{"compound": "HgCd3S2Te2", "space_group": "P3m1", "method": "hybrid DFT (HSE06)", "volume per atom [A^3/atom]": 30}
{"compound": "SnSTe", "space_group": "Imma", "method": "PET-OMat-S (machine-learned potential)", "volume per atom [A^3/atom]": 29}
{"compound": "PdBi2", "space_group": "Fm-3m", "method": "DFT-PBEsol", "volume per atom [A^3/atom]": 26, "experiment": "PdBi2 (I4/mmm): volume = 24.46 Å³/atom (diffraction)"}
{"compound": "SiSn", "space_group": "Pnnm", "method": "DFT-PBEsol", "volume per atom [A^3/atom]": 27}